- hcp Mg, NM calculation: r²SCAN volume per atom 22.6 A^3/atom [expt.: Mg (P63/mmc): volume 23.24 Å³/atom (diffraction)]
- AsB7F56Sn16 (space group Cm, monoclinic): r2SCAN+rVV10 net magnetization 0.00 μB/atom
- B90Hf44Pt (space group Cmmm, orthorhombic): r²SCAN volume per atom 9.9 A^3/atom
- NNb8O24Sr8 (space group Pmm2, orthorhombic), NM calculation: r²SCAN crystal density 5.80 g/cm^3, cohesive energy per atom 6.39 eV per atom, D(EF) 0.196 per eV per atom